Crystal	Symmetry	Theory	Remark	Result	measured
LiMnF4	R3, No. 146	r²SCAN+U	-	largest atomic moment 3.21 μB; magnetisation 0.00 T; lead of parallel spins over the best other order -3 meV per magnetic atom	-
UNi2P2	I4/mmm, No. 139	PBE	-	largest atomic moment 1.73 μB; magnetisation 0.00 T; size of the spin polarisation at Fermi level 0.0 %; lead of parallel spins over the best other order -11 meV per magnetic atom	-
OsO2	P21/c, No. 14	r2SCAN	-	largest atomic moment 0.48 μB; magnetisation 0.00 T; size of the spin polarisation at Fermi level 0.0 %; lead of parallel spins over the best other order -19 meV per magnetic atom	-
MgMn	Pm-3m, No. 221	r2SCAN	-	largest atomic moment 4.19 μB; magnetisation 0.00 T; size of the spin polarisation at Fermi level 0.0 %; lead of parallel spins over the best other order -58 meV per magnetic atom	-
TlNp2O6	P4/nmm, No. 129	r2SCAN	-	largest atomic moment 1.60 μB; magnetisation 0.00 T; lead of parallel spins over the best other order -5 meV per magnetic atom	-
CaCr2O4	Cmcm, No. 63	r²SCAN+U	-	largest atomic moment 2.36 μB; magnetisation 0.00 T; lead of parallel spins over the best other order -29 meV per magnetic atom	CaCr2O4 (Pnma): ordered moment = 2.88 μB (for Cr, 1.5 K, neutron powder diffraction)
TmMn6Ge6	P6/mmm, No. 191	r2SCAN	4f moments left out	largest atomic moment 2.44 μB; magnetisation 0.00 T; size of the spin polarisation at Fermi level 0.0 %; lead of parallel spins over the best other order -20 meV per magnetic atom	-
LiFe2N2	Cc	r2SCAN	-	largest atomic moment 3.02 μB; magnetisation 0.00 T; lead of parallel spins over the best other order -498 meV per magnetic atom	-